Calculated properties

[HSE03] AuCu3-type PuAl₃, biaxially strained by +4.5% in the (001) plane: net magnetic moment μ = 0.00 Bohr magnetons per atom
[DFT (LDA)] IrMn (P4/mmm): net magnetic moment μ = 0.00 Bohr magnetons per atom
[DFT-r2SCAN] Co4Cu3 (I4/mmm), -1% uniaxial strain along [100]: net magnetic moment μ = 0.99 Bohr magnetons per atom
[TM] ZnFe2CrO6 (R3): net magnetic moment μ = 0.40 Bohr magnetons per atom
[DFT-HSE06] V₂FePt₉ (P4/mmm): net magnetic moment μ = 0.80 Bohr magnetons per atom
[DFT-PBEsol] BaNi₄InO₇ (F-43m), spin-parallel state: net magnetic moment μ = 0.69 Bohr magnetons per atom
[DFT-PBEsol] H4FeO2Cl2 (C2/m), +3% uniaxial strain along [001], other dimensions held: net magnetic moment μ = 0.44 Bohr magnetons per atom; vs observed: unstrained H4FeO2Cl2 (C2/m): saturation moment per atom = 0.4722 μB (in a saturating field, 4 K, static-field magnetization)
[GAM] CoIrF₆ (R-3): net magnetic moment μ = 0.50 Bohr magnetons per atom
[PBEsol+U] Bi₂RuAlO₆ (R-3m), in the Bi₂RuFeO₆ lattice: net magnetic moment μ = 0.10 Bohr magnetons per atom
[DFT-r2SCAN] Co₅Ge (P-3m1): net magnetic moment μ = 1.47 Bohr magnetons per atom
[DFT-PBEsol] Co₅Ni₂ (I4/mmm), at 2 GPa: net magnetic moment μ = 1.33 Bohr magnetons per atom
[HSEsol] GdIn4 (P21/m): net magnetic moment μ = 1.46 Bohr magnetons per atom
[PBE+U] GdRh3Pd2 (P6322): net magnetic moment μ = 1.14 Bohr magnetons per atom
[DFT-HSE06] CrNi3S6 (R-3), on the lattice of CrMn3S6: net magnetic moment μ = 0.00 Bohr magnetons per atom
[MS0] CaCuO₂ (Pmmn) (remark: doubtful: the run may have ended in a false, metastable or unconverged electronic or spin state): net magnetic moment μ = 0.00 Bohr magnetons per atom
[optB88-vdW] CrTe₃ (P2₁/m): net magnetic moment μ = 0.47 Bohr magnetons per atom
[DFT-r2SCAN] Mn₅Al₆ (Immm): net magnetic moment μ = 1.29 Bohr magnetons per atom
[DFT-r2SCAN] MnSb₄ (Fmmm): net magnetic moment μ = 0.00 Bohr magnetons per atom
[HSEsol] CoPtPd₂ (I-4m2): net magnetic moment μ = 0.79 Bohr magnetons per atom
[DFT-HSE06] Co₃Mo₂Al (P4/mmm), in the Ti₃Mo₂Al lattice: net magnetic moment μ = 1.02 Bohr magnetons per atom
[HLE16] TiNiCl₆ (P-31m): net magnetic moment μ = 0.25 Bohr magnetons per atom
[DFT-HSE06] Ru₂CoAl₂ (I4/mmm): net magnetic moment μ = 0.55 Bohr magnetons per atom
[WC] Y₂FeO₄ (I4/mmm): net magnetic moment μ = 0.41 Bohr magnetons per atom
[DFT-PBEsol] CrNi2Al (P4/mmm): net magnetic moment μ = 0.72 Bohr magnetons per atom
[DFT-HSE06] Ba₂PdNiSb₂ (P-6m2) (remark: doubtful: the cells may be in different spin or electronic states, so their differences needn't come from the stated change): net magnetic moment μ = 0.05 Bohr magnetons per atom
[DFT-PBEsol] Mn2Pt3Al (P4mm): net magnetic moment μ = 1.19 Bohr magnetons per atom
[DFT-r2SCAN] V₂CrC₆ (P6/mmm), in the V₂CrB₆ lattice: net magnetic moment μ = 0.56 Bohr magnetons per atom
[DFT-r2SCAN] Fe₅Al₃ (Cmmm) (remark: doubtful: it relaxed to a cell whose proportions differ from the given one's by over 8%): net magnetic moment μ = 1.51 Bohr magnetons per atom
[DFT-r2SCAN] Fe₄PtMn₄ (I4/mmm): net magnetic moment μ = 3.04 Bohr magnetons per atom
[MVS] Cr₂Se₂ClI (Pmm2), biaxially strained by +2% in the (001) plane: net magnetic moment μ = 1.00 Bohr magnetons per atom
[WC] HfZrCo₂Au₂Zn₂ (P-4m2): net magnetic moment μ = 0.23 Bohr magnetons per atom
[DFT-PBEsol] Hf₂CrMn (Fm-3m): net magnetic moment μ = 0.63 Bohr magnetons per atom